Calculated properties

We ran HSE06@PBE on a (100)-oriented YNbO₄ surface (P2₁, no. 4) (15.3 Å film) and found that its calculated smallest direct gap is 4.588 eV. As measured, bulk YNbO4 (C2/c) has a band gap of 4.4 eV (transmittance).

When Zn substituting for Al (site 2 of 4) in ordered AlTe₀.₅Se₀.₂₅S₀.₂₅ (P3m1, no. 156) (1 in 16) is calculated with PBE+D3(BJ), the substitution energy is 0.70 eV.

When a neutral Zr vacancy in Zr2CS MAX phase (P63/mmc) (32-atom cell, from the pure elements) is calculated with LDA (remark: doubtful: it includes the strain energy of another functional's geometry), the formation energy is 5.38 eV.

When NaBiS₂ (R-3m, no. 166) is calculated with PBE+D3(BJ) (remark: doubtful: it includes the strain energy of another functional's geometry), the formation energy is -0.88 eV/atom.

When GaS (R3m, no. 160) is calculated with PBE0@PBE, the calculated smallest direct gap is 3.035 eV. Experiment gives GaS (P63/mmc) a smallest direct gap of 2.92 eV (modulated reflectance at room temperature).

When LiSc (P4/mmm, no. 123) is calculated with PET-OMat-S (machine-learned potential), the volume is 22.0 Å³/atom.

When a neutral O vacancy in SrWO₄ (C2/c, no. 15) (24-atom cell, from the pure elements) is calculated with r2SCAN, the formation energy is 5.68 eV.

We ran r2SCAN on Pb10ZnCdTe12 (C2/m) (remark: doubtful: the cell and its end members may not have kept one structure) and found that its energy of mixing from Pb5ZnTe6 and Pb5CdTe6 in the C2/m structure is 0.112 meV/atom.

We ran PBE0 on In substituting for Ti in HfTiO4 (Pmc21) (1 in 4) and found that its calculated widest gap near the Fermi level is 3.901 eV, its calculated gap between filled and empty levels is 1.760 eV, its net spin moment of the cell is 1 μB and its largest spin moment on one atom is 0.561 μB. In experiments on HfTiO4 (orthorhombic, Pbcn), the optical gap is 3.42 eV (film, annealed, indirect allowed transition, XPS Hf:Ti 0.38:0.62, optical absorption).

When Ag substituting for Hg (next to 1 S and 3 Te) in ordered HgS₀.₅Te₀.₅ (P3m1, no. 156) (1 in 18) is calculated with PET-OMat-S (machine-learned potential), the substitution energy is 0.25 eV.

When a (110)-oriented CsCl-type HfRu surface (11.3 Å film) is calculated with WC, the work function is 4.46 eV.

When hexagonal-diamond Ge is calculated with MACE-MPA-0 (machine-learned potential), the volume is 23.6 Å³/atom. When Ge (Fd-3m) is measured, the volume is 22.63 Å³/atom (298 K, diffraction).